When Cs2F5Ni [P4/mmm, No. 123] (-3.6% uniaxial strain along [001]) is calculated with HSE06, the magnetic moment is 0.00 μB/atom. We ran LDA on hexagonal-diamond Ge [P63/mmc] (+1% uniaxial strain along [1-100]) and found that its volume per atom is 22.9 Å3/atom. As measured, unstrained Ge (Fd-3m) has a volume of 22.64 Å³/atom (298 K, diffraction). We ran HSE06 on CHf2NNb2 [Cmmm, No. 65] (on the lattice of Hf2Zr2CN) and found that its calculated band gap is 0.00 eV. When double perovskite Ba2MgO6Te is calculated with PET-OMat-S (machine-learned potential), the volume per atom is 14.0 Å3/atom. When Pt2S3Se3Ti [Cm, No. 8] is calculated with RS-DDH, the calculated band gap is 0.93 eV. When HfMo2Nb [P4/mmm, No. 123] is calculated with PBEsol, the volume per atom is 17.0 Å3/atom. We ran rev-vdW-DF2 on MgZr3 [Pmm2, No. 25] and found that its formation energy from the elements is 0.07 eV atom⁻¹. We ran LDA+SOC on Al2CuMn [P4/mmm, No. 123] and found that its magnetic moment is 0.50 μB/atom. We ran PET-OMAD-S (machine-learned potential) on BrCl3CsMgRb [I4mm, No. 107] (+2% biaxial strain in the (001) plane) and found that its lowest ω_opt(Γ) (< 0 if imaginary) is 44.91 cm⁻¹. We ran SevenNet-0 (machine-learned potential) on ordered Hg0.75Zn0.25Te [R3m, No. 160] and found that its lowest ω_opt(Γ) (< 0 if imaginary) is 17.44 cm⁻¹. When CaGe2PtSi [I4mm, No. 107] (-1.2% biaxial strain in the (110) plane) is calculated with HSE06, the volume per atom is 18.8 Å3/atom. We ran PBEsol on AsGd2O2 [I4/mmm, No. 139] and found that its density of states within about 0.2 eV of the Fermi energy is 0.173 states/eV per atom, its spin polarisation in the vicinity of the Fermi level is -2.81 %, its Voigt–Reuss–Hill shear modulus is 32.48 GPa, its Young's modulus (Voigt–Reuss–Hill average) is 85.46 GPa, its C11 is 148.4 GPa and its C12 is 64.96 GPa. When Hg2MgSSe2 [Immm, No. 71] is calculated with HSE06, the formation energy from the elements is -0.49 eV atom⁻¹. We ran PBEsol on Ni2AgCuIn2 [P3m1] (-3% biaxial strain in the (11-20) plane) and found that its density of states within about 0.2 eV of the Fermi energy is 0.465 states/eV per atom and its direction-averaged in-plane stress σ_ip (positive for tension) is -7.218 GPa. When ScHfPtPd [F-43m] is calculated with HSE06, the density of states within about 0.2 eV of the Fermi energy is 0.578 states/eV per atom and the Fermi velocity averaged over the Fermi surface is 6.145 10⁵ m/s. When wurtzite gallium phosphide [P63mc, No. 186] (-1.5% biaxial strain in the (11-20) plane) is calculated with PET-MAD-S 1.6 (machine-learned potential), the mean phonon thermal conductivity κ_ph at a temperature of 300 K is 111.5 W/mK, the phonon thermal conductivity κ_ph in the plane normal to c at 300 K is 113.4 W/mK, the lattice thermal conductivity parallel to c (300 K) is 107.8 W/mK and the direction-averaged lattice contribution to the thermal conductivity at 300 K with every element isotopically pure is 122.6 W/mK. Experiment gives unstrained GaP (F-43m) a thermal conductivity of 77 W/(m K) (300 K, handbook value) and a thermal conductivity of 110 W/(m K) (300 K). Experiment gives unstrained GaP (zincblende, F-43m) a thermal conductivity of 0.8 W/(cm K), or 80 W/(m K) (300 K). We ran r2SCANh on Sr6PbO8 [Fm-3m] and found that its calculated band gap is 2.77 eV. We ran PBE0-1/3 on C3Ge2Zr [Imm2, No. 44] (on the lattice of ZrSi2C3) and found that its calculated band gap is 2.56 eV. We ran HSE06 on Sc3Sb2Te [P-3m1] and found that its volume per atom is 25.2 Å3/atom. When AlGa2InN3P [Pmm2, No. 25] is calculated with r²SCAN, the theoretical density is 5.180 g/cm3, the average nearest-neighbor distance ⟨d_NN⟩ is 1.994 Å, the unit-cell parameter a is 3.418 Å, the lattice parameter b is 6.796 Å, the c-axis length is 4.889 Å and the average distance from N to its 4 nearest neighbors is 2.041 Å. When V2Ni3 [I4/mmm] is calculated with LDA, the formation energy from the elements is -0.20 eV atom⁻¹. We ran HSE06 on VW [Fd-3m] and found that its density of states within about 0.2 eV of the Fermi energy is 0.713 states/eV per atom and its Fermi velocity averaged over the Fermi surface is 6.762 10⁵ m/s. When ordered Cd0.5Hg0.5S0.25Se0.25Te0.5 [Cmm2, No. 35] is calculated with Stillinger-Weber (force field), the Voigt–Reuss–Hill shear modulus is 20.59 GPa, the Young's modulus (Voigt–Reuss–Hill average) is 54.08 GPa, the maximum zone-centre phonon frequency ω_max of the modelled cell is 330.9 cm⁻¹, the E_mix (ref. Cd4SSeTe2 and Hg4SSeTe2, both P-42m) is -0.925 meV per atom, the polycrystalline Poisson's ratio ν (Hill average) is 0.313 and the polycrystalline P-wave velocity is 3.318 km s⁻¹. When TaTi2W2Mo [Amm2] is calculated with r2SCAN+SOC, the volume per atom is 16.3 Å3/atom. We ran HSE06 on ordered Ta0.25Nb0.75 [P4/nmm, No. 129] and found that its density of states within about 0.2 eV of the Fermi energy is 1.229 states/eV per atom. We ran r2SCAN+rVV10 on B2CoNi [Amm2, No. 38] (at 12 GPa) and found that its density of states within about 0.2 eV of the Fermi energy is 0.457 states/eV per atom, its Fermi velocity averaged over the Fermi surface is 3.679 10⁵ m/s, its free-carrier plasma energy averaged over all directions is 5.183 eV and its direction-averaged ρλ is 7.792 10⁻¹⁶ Ω m². When HNaPRb [P3m1, No. 156] (on the lattice of KNaPH) is calculated with DD-r2SCANH, the calculated minimum direct band gap is 3.078 eV. When Hg2SeTe2Zn [Imm2, No. 44] is calculated with PET-OMat-S (machine-learned potential), the volume per atom is 32.2 Å3/atom. When InSScSe [R3m, No. 160] is calculated with PBEsol, the lowest ω_opt(Γ) (< 0 if imaginary) is 48.38 cm⁻¹. We ran r2SCAN+rVV10 on S2Se3TeTi3 [P3m1, No. 156] (remark: without LO-TO splitting) and found that its maximum zone-center phonon frequency (no LO-TO splitting) is 357 cm⁻¹. When ordered LiMg0.5Zn0.5Bi [P-4m2, No. 115] is calculated with BEEF-vdW, the formation energy from the elements is -0.28 eV atom⁻¹. We ran optB86b-vdW on OsO2 [P42/mnm] and found that its calculated band gap is 0.00 eV.